Calculated properties

Q: What does PET-OMAD, Reuss's bound at 300 K, on a structure that the potential relaxed and DFT didn't give for rock-salt MgS [Fm-3m, No. 225]?
A: The B_0 is 67 GPa.
Measurements on MgS (Fm-3m) find a bulk modulus of 78.9 GPa.

Task: estimate the revPBE, Reuss's bound, as under hydrostatic pressure result for MgBaF4 [Cmc21, No. 36].
Answer: B_0 49 GPa
When it is measured, the bulk modulus is 60.65 GPa (orthorhombic, 293 K, adiabatic, Hill average of measured single-crystal constants, ultrasonic pulse).

Q: What does revPBE+D3 give for skutterudite Ru4CeSb12?
A: The B_0 is 111 GPa.
When it is measured, the bulk modulus is 96.6 GPa (filled skutterudite, single crystal, 4.2 K, ultrasonic phase comparison).

Q: What does DFT-LDA give for cubic perovskite TiEuO3?
A: The B_0 is 211 GPa.
Experiment gives TiEuO3 (Pm-3m) a bulk modulus of 180.9 GPa (cubic perovskite, powder, 300 K, high-pressure x-ray diffraction).

Q: What does r2SCAN+rVV10 give for aragonite-type SrCO3?
A: The B_0 is 69 GPa.
In the lab, it shows a bulk modulus of 58 GPa (strontianite, diamond-anvil direct volume measurement).

Q: What does r2SCAN, Reuss's bound, as under hydrostatic pressure give for CdI2-type CoBr2?
A: The B_0 is 11 GPa.
As measured, it has a bulk modulus of 24.9 GPa.

Task: estimate the r2SCAN+rVV10 result for Li2GeO3 [Cmc21, No. 36].
Answer: B_0 79 GPa

Q: What does revPBE+D3 give for zircon-type LuPO4 [I41/amd]?
A: The B_0 is 151 GPa.
As measured, it has a bulk modulus of 169.3 GPa (Hill average of elastic constants measured by Brillouin scattering).

Q: What does HSEsol, Reuss's bound, as under hydrostatic pressure give for Cd2SiO4 [Fddd, No. 70]?
A: The B_0 is 128 GPa.
In experiments on Cd2SiO4 (Fddd), the bulk modulus is 119.2 GPa (single crystal, 298 K, single-crystal X-ray diffraction in a diamond-anvil cell to 9.51 GPa).

Q: What does B3LYP give for Li2B4O7 [I41cd]?
A: The B_0 is 44 GPa.

Q: What does B3LYP give for cubic ZnS?
A: The B_0 is 68 GPa.
Measurements on it find a bulk modulus of 76.9 GPa (zincblende, experimental value quoted from literature).

Task: estimate the revTPSS result for body-centered cubic Mo.
Answer: B_0 282 GPa
In experiments on Mo (Im-3m), the bulk modulus is 273 GPa (bcc, 298 K).

Task: estimate the r2SCAN+D4 result for CuSiO3·H2O [R-3].
Answer: B_0 100 GPa

Q: What does LAK give for η-TiNi3 [P63/mmc]?
A: The B_0 is 197 GPa.

Task: estimate the B3LYP result for IrEuGe3 [I4mm, No. 107].
Answer: B_0 82 GPa
In the lab, it shows a bulk modulus of 101.4 GPa (powder, synchrotron XRD in neon).

Q: What does r2SCAN+rVV10 give for pyrite CoS2?
A: The B_0 is 123 GPa.
Experiment gives CoS2 (Pa-3) a bulk modulus of 118.3 GPa (cattierite, single crystal, linear P-V fit to 3.6 GPa, static compression).

Q: What does vdW-DF3-opt2, Reuss's bound, as under hydrostatic pressure give for alunite (KAl3S2O14H6)?
A: The B_0 is 61 GPa.

Q: What does DFT (r2SCAN) give for CuCrO2 [R-3m]?
A: The B_0 is 175 GPa.
When it is measured, the bulk modulus is 156 GPa (delafossite, rhombohedral, powder, high-pressure XRD).

Q: What does r2SCANh give for Ni3P [I-4, No. 82]?
A: The B_0 is 229 GPa.
Experimentally, it has a bulk modulus of 195 GPa (schreibersite, 298 K, isothermal, third-order Birch-Murnaghan fit, powder and single-crystal data, synchrotron XRD compression).

Task: estimate the BEEF-vdW result for chalcopyrite CdGeAs2.
Answer: B_0 49 GPa
In experiments on it, the bulk modulus is 69.9 GPa (from the measured elastic constants of Hailing et al. 1982).

Task: estimate the r2SCANh result for MgCu2-type Al2La.
Answer: B_0 72 GPa
Experiment gives it a bulk modulus of 69 GPa.

Q: What does rev-vdW-DF2, Reuss's bound, as under hydrostatic pressure give for MnCuO2 [C2/m, No. 12]?
A: The B_0 is 96 GPa.
Experiment gives it a bulk modulus of 116 GPa (monoclinic distorted delafossite, powder, synchrotron XRD in diamond anvil cell).

Q: What does r2SCAN+rVV10, Reuss's bound, as under hydrostatic pressure give for magnesite (MgCO3)?
A: The B_0 is 118 GPa.
In the lab, it shows a bulk modulus of 107 GPa (calcite structure, powder, 300 K, high-pressure energy-dispersive XRD).

Task: estimate the r2SCAN+D3 result for siderite (FeCO3) [R-3c] (remark: D3 may have made this false).
Answer: B_0 129 GPa
In the lab, FeCO3 (R-3c) shows a bulk modulus of 123.7 GPa (siderite).

Task: estimate the PBE+D3 result for Y3Fe5O12 [Ia-3d].
Answer: B_0 152 GPa
As measured, it has a bulk modulus of 163.1 GPa (garnet, single crystal, 298 K, from single-crystal stiffnesses).

Q: What does DFT-LDA give for B20 FeSi?
A: The B_0 is 251 GPa.
Experiment gives it a bulk modulus of 168 GPa (B20 cubic, 300 K, high-pressure powder XRD).

Task: estimate the DFT (r2SCAN) result for villiaumite (NaF).
Answer: B_0 54 GPa
When it is measured, the bulk modulus is 48.2 GPa (298 K, adiabatic, from single-crystal elastic constants, ultrasonic).

Q: What does PBEsol, Reuss's bound at 300 K, on the crystal relaxed again in that give for zinc-blende BP?
A: The B_0 is 165 GPa.
When it is measured, the bulk modulus is 173 GPa (zinc blende, elastic measurements).

Q: What does r2SCAN0 give for antifluorite SnMg2 [Fm-3m, No. 225]?
A: The B_0 is 49 GPa.
Experimentally, SnMg2 (Fm-3m) has a bulk modulus of 41.3 GPa (Voigt average from measured stiffnesses).

Task: estimate the PBE0 result for B1 SrSe.
Answer: B_0 44 GPa
Measurements on it find a bulk modulus of 45 GPa (powder, high-pressure X-ray diffraction).

Q: What does SCAN give for wurtzite AlN [P63mc]?
A: The B_0 is 214 GPa.
Measurements on it find a bulk modulus of 210 GPa (wurtzite, derived from measured elastic constants).

Task: estimate the hybrid DFT (HSE06) result for arcanite (K2SO4).
Answer: B_0 29 GPa